First-principles data

We ran PBE+U+D3(BJ) on Cu₂CdSnO₄ (space group P3̄m1) (P = 8 GPa) and found that its magnetization M is 0.00 Bohr magnetons per atom.
When FePt₂Ni₃ (space group P4/mmm) is calculated with GGA-PBEsol, the mean density of states in a window of roughly ±0.2 eV centred on EF is 1.289 states/eV per atom, the degree of spin polarisation around EF is -53.08 % and the maximum atom-resolved spin moment is 2.742 Bohr magnetons.
We ran GGA-PBEsol on In₂ScGaO₆ (space group P6̄m2) (in the In₂ScAlO₆ lattice) and found that its elastic tensor component C33 is 290.2 GPa, its elastic tensor component C44 is 77.00 GPa, its νH is 0.343, its longitudinal acoustic velocity (polycrystalline average) is 6.812 km s⁻¹, its transverse elastic wave velocity in the polycrystal is 3.334 km s⁻¹ and its Debye temperature (elastic) is 489.0 K.
When ordered Ge₀.₂₅Si₀.₇₅ (space group P4̄m2) is calculated with PET-MAD-S 1.6 (machine-learned potential), the arithmetic mean of the Voigt and Reuss shear moduli is 52.26 GPa, the Young's modulus (Voigt–Reuss–Hill average) is 129.6 GPa, the elastic tensor component C11 is 160.4 GPa, the elastic tensor component C12 is 31.77 GPa, the elastic tensor component C13 is 57.67 GPa and the elastic tensor component C33 is 132.6 GPa.
When Al₇As₄Sb₃ (space group R3m) (ε_biax = +1% in the (0001) plane) is calculated with revTPSS, the calculated band gap is 0.71 eV. Measurements on Al7As4Sb3 (alloy, F-43m) find a band gap of 1.64 eV (film, photocurrent spectrum).
When rock salt barium sulfide (P = 3 GPa) is calculated with revTPSS, the cell volume per atom is 31.0 Å³ per atom. Experiment gives BaS (Fm-3m) at ambient pressure a volume of 32.58 Å³/atom (diffraction).
We ran SCAN on Al₂GaAs₃ (space group I4̄m2) (ε_biax = +3% in the (110) plane) and found that its electron effective mass m* is 0.09 mₑ.
When GaSbSe3 (space group Pnma) is calculated with PBEsol+D3(BJ)-ATM, the hole effective mass (harmonic mean over directions) is 0.490 mₑ.
When Mg₂Zn₂S₃Se (space group Amm2) (ε_biax = -2% in the (100) plane) is calculated with optB88-vdW, the electron effective mass m* is 0.19 mₑ.
We ran GGA-PBEsol on a two-dimensional structure of SnSSe (remark: doubtful) and found that its IP is 6.29 eV.
We ran PET-OMAD-S (machine-learned potential) on Hf6C5 (space group C2/m) and found that its lowest optical-branch frequency at the BZ center (negative for an imaginary mode) is 134.3 cm^-1.
We ran rVV10 on TaPtS₄ (space group P2/m) (P = 6 GPa) and found that its mean density of states in a window of roughly ±0.2 eV centred on EF is 0.590 states/eV per atom.
We ran revPBE on PbGe₂Si₇ (space group R3m) and found that its calculated band gap is 0.00 eV.
When rock salt aluminum nitride is calculated with PET-OMAD-S (machine-learned potential), the cell volume per atom is 8.3 Å³ per atom. Experimentally, AlN (P63mc) has a volume of 10.43 Å³/atom (diffraction).
We ran MACE-MPA-0 (machine-learned potential) on SnCd₃Zn₂O₆ (space group P3m1) and found that its cell volume per atom is 15.6 Å³ per atom.
We ran GGA-PBEsol on GeSiO4 (space group C2221) (+1% biaxial strain in the (010) plane, other dimensions held) (remark: without LO-TO splitting) and found that its maximum zone-center phonon frequency (no LO-TO splitting) is 1093 cm^-1.